Simulation summary

Within r²SCAN, ordered In0.25Ga0.75N (space group P-4m2, no. 115) (+2.25% uniaxial strain along [100], other dimensions held) is found to have a mean nearest-neighbor separation of 1.995 Å, a d_min(N–first shell) of 1.968 Å and a distance from nitrogen to the furthest atom in its first coordination sphere of 2.152 Å.
Co2Si (dicobalt silicide) (space group Fm-3m, no. 225) was studied in LDA (remark: without LO-TO splitting), where its highest Γ-point phonon frequency equals 450 cm-1.
Within GGA-PBEsol, InScSe2 (space group R3m, no. 160) is found to have a bulk modulus of 46 GPa.
GaInO3 (space group Pcca, no. 54) was studied in MACE-MPA-0+D3(BJ) (machine-learned potential), where its cell volume per atom equals 12.4 Å³/atom. In the lab, GaInO3 (P63/mmc) shows a volume of 11.42 Å³/atom (diffraction).
Within MACE-MPA-0 (machine-learned potential), Al3Ir2Lu (space group P6/mmm, no. 191) is found to have an elastic constant C44 of 64.17 GPa, a Poisson's ratio ν_H in the Hill approximation of 0.298, a longitudinal wave velocity of the polycrystalline aggregate of 4.604 km s⁻¹, a speed of sound (shear waves, polycrystal) of 2.468 km s⁻¹ and a Debye temperature from elastic constants of 319.8 K.
Cr3Ga2Mn (space group P4mm, no. 99) was studied in r²SCAN (remark: without LO-TO splitting), where its highest Γ-point phonon frequency equals 397 cm-1.
Within GGA-PBEsol, MgSn2Y (space group P4/mmm, no. 123) is found to have a Debye temperature from elastic constants of 240.7 K.
LiAlO2 (space group Pna21) was studied in LDA (remark: doubtful: it includes the strain energy of another functional's geometry), where its ΔH_f equals -3.07 eV/atom. Experimentally, LiAlO2 (P41212) has a formation enthalpy of -1190 kJ/mol, or -3.08 eV/atom (298 K, Kubaschewski's thermochemical tables).